Ta₂WVS₈ [Imm2, No. 44] by rev-vdW-DF2 -> volume per atom 18.5 Å³/atom
Pt10AlGaAs2 [I4/mmm] by HSEsol -> lowest zone-centre optic mode frequency (negative when imaginary) 25.42 1/cm
HfZr₂S₃Se₃ [R3, No. 146] by rev-vdW-DF2 -> volume per atom 23.6 Å³/atom
MgCdS2 [P-4m2] by HSE06 -> calculated E_gap 3.04 eV
ZrNbHg₆ [Amm2, No. 38] by PBEsol -> volume per atom 20.1 Å³/atom
Hg2SeTe [P3m1], on the lattice of Cd2SeTe by r²SCAN -> average nearest-neighbor distance ⟨dNN⟩ 2.717 Å, average nearest-neighbor distance at the 4-coordinate Hg site 2.752 Å
Cu4ZnCdSn2S8 [C2], -1% biaxial strain in the (001) plane by r²SCAN -> volume per atom 20.3 Å³/atom
La₆Co₂Pd [P3̄1m, No. 162], P3̄1m atomic arrangement with 33% mixed pairs by MACE-MPA-0 (machine-learned potential) -> heat of formation -0.22 eV/atom
TaRhCoZn [F-43m] by PET-OMat-S (machine-learned potential) -> heat of formation -0.36 eV/atom
CsVSe₂ [C2/c, No. 15], without spin polarization by r²SCAN (remark: doubtful: it includes the strain energy of another functional's geometry) -> energy difference E − EFM (reference initialized as FM) -41.62 meV per V atom
CrRh [Pmma, No. 51] by r²SCAN -> length of lattice vector a 4.150 Å, b 2.641 Å, unit cell dimension c 4.585 Å, mass per unit volume 10.24 g/cm3, average nearest-neighbor distance ⟨dNN⟩ 2.548 Å, minimum nearest-neighbour distance for Rh 2.556 Å
Y₃Ga₃In₂N₈ [P2/m, No. 10] by PET-OMAD-S+D3(BJ) (machine-learned potential) (remark: without LO-TO splitting) -> top zone-centre optical mode 651 1/cm
BSe [R3̄m, No. 166] by LDA -> directionally averaged hole effective mass (harmonic mean) 0.633 m₀
KGaGeO₄ [I4̄, No. 82] by M11-L -> CBM effective mass 0.46 m₀
SrCaGeO₄ [Cmcm, No. 63] by r²SCAN -> Hill-averaged shear modulus GH 85.55 GPa, Young's modulus (Voigt–Reuss–Hill average) 213.9 GPa, ν_VRH 0.251, polycrystalline longitudinal sound velocity 7.127 km s⁻¹, polycrystalline shear wave velocity 4.112 km s⁻¹
Mg₆S₅Te [R3, No. 146] by WC -> directionally averaged hole effective mass (harmonic mean) 0.835 m₀
ordered InAl₀.₅Ga₀.₅Se₃ [R3m, No. 160], uniaxial strain ∥ [112̄0]: -0.75% by MS1 -> calculated E_gap 0.92 eV
ZnO [P3m1], -1.2% uniaxial strain along [11-20] by PET-MAD-S 1.6 (machine-learned potential) -> volume per atom 11.8 Å³/atom [observed: unstrained ZnO (P63mc): volume = 11.80 Å³/atom (diffraction)]
ScIrCo2 [P4/mmm] by MACE-MPA-0 (machine-learned potential) (remark: without LO-TO splitting) -> top zone-centre optical mode 254 1/cm
Zr₃CuP [Cmcm, No. 63] by r²SCAN -> elastic-constant Debye temperature TD 334.6 K
RuRhCo₂Al₄ [I4/mmm, No. 139], -0.75% biaxial strain parallel to (001) by HSE06 -> calculated E_gap 0.00 eV
CoAg₃Al₃ [R3m, No. 160] by v2-sregTM -> calculated E_gap 0.00 eV
SnZnO₂ [P2₁/m, No. 11], at 5 GPa by r²SCAN+D3(BJ) -> volume per atom 13.7 Å³/atom
Hf₁₀Al₆N [P3̄1m, No. 162] by r²SCAN -> mass per unit volume 10.26 g/cm3, average nearest-neighbor distance ⟨dNN⟩ 2.603 Å, length of lattice vector a 8.050 Å, unit cell dimension c 5.654 Å, average nearest-neighbor distance at the 12-coordinate Al site 3.018 Å
FrCsAu₆Se₄ [C2/m, No. 12], (010) biaxial strain, ε∥ = +2.4%, ε⊥ = 0 by HSE06 -> average nearest-neighbor distance ⟨dNN⟩ 2.700 Å, shortest Se–X distance (X in the first shell) 2.438 Å, longest Se bond length in the first coordination shell 2.444 Å
CsCoCl₃ [P6₃/mmc, No. 194], +1.5% biaxial strain parallel to (0001) by PBEsol -> volume per atom 26.1 Å³/atom [observed: unstrained CsCoCl3 (P63/mmc): volume = 27.09 Å³/atom (diffraction)]
Fe₃CoPt₂Ni₂ [Pmmm, No. 47], uniaxial strain ∥ [100]: -0.75% by EAM (force field) -> strain-induced change in total energy 0.123 meV atom⁻¹, uniaxial stress (tension positive) -0.457 GPa
ordered Sc₀.₁₂₅Al₀.₇₅Ga₀.₁₂₅N [P3m1, No. 156], uniaxial strain ∥ [0001]: +3.6% by HSE06 -> calculated E_gap 3.57 eV
K₉NTe₃ [Pm3̄m, No. 221] by PET-MAD-S 1.6 (machine-learned potential) (remark: without LO-TO splitting) -> top zone-centre optical mode 208 1/cm
PdZn₇ [Fm3̄m, No. 225] by r²SCAN -> length of lattice vector a 7.645 Å, mass per unit volume 8.384 g/cm3, average nearest-neighbor distance ⟨dNN⟩ 2.703 Å
Nb₁₁W [Immm, No. 71] by PET-MAD-S 1.6 (machine-learned potential) (remark: without LO-TO splitting) -> top zone-centre optical mode 186 1/cm
ordered Ga₀.₅Al₀.₅Sb [P4̄m2, No. 115], P4̄m2 atomic arrangement with 22% mixed pairs by LDA (remark: doubtful: it includes the strain energy of another functional's geometry) -> heat of formation -0.14 eV/atom